Computed values

- Tl$_3$SbTe$_3$ in R3m, rhombohedral: MACE-MPA-0 (machine-learned potential) (remark: doubtful: it relaxed to a cell whose proportions differ from the given one's by over 8%) volume 39 Å³/atom
- LuYZrTa in Pmm2: PBEsol volume 24 Å³/atom
- Co$_3$PtSi$_4$ in R3, rhombohedral: GFN1-xTB (tight binding) volume 13 Å³/atom
- BiCl3, sheet: PBEsol+D3 ionization potential 7.6 eV
- Chevrel-phase NaMo$_6$Se$_8$, at 4 GPa: GFN1-xTB (tight binding) volume 19 Å³/atom [experimental value: NaMo6Se8 (R-3) at ambient pressure: volume 20.66 Å³/atom (300 K, diffraction)]
- YLuSi2O7 in C2, -1.6% uniaxial strain along [001]: r²SCAN electron effective mass 0.52 m_e
- Ta$_2$VN$_3$ in P$\bar{3}$m1, trigonal, at 1.5 GPa: WC density of states within about 0.2 eV of the Fermi level 0.571 states/eV per atom
- BaPbPBr in Pmm2: r²SCAN formation energy -1.0 eV/atom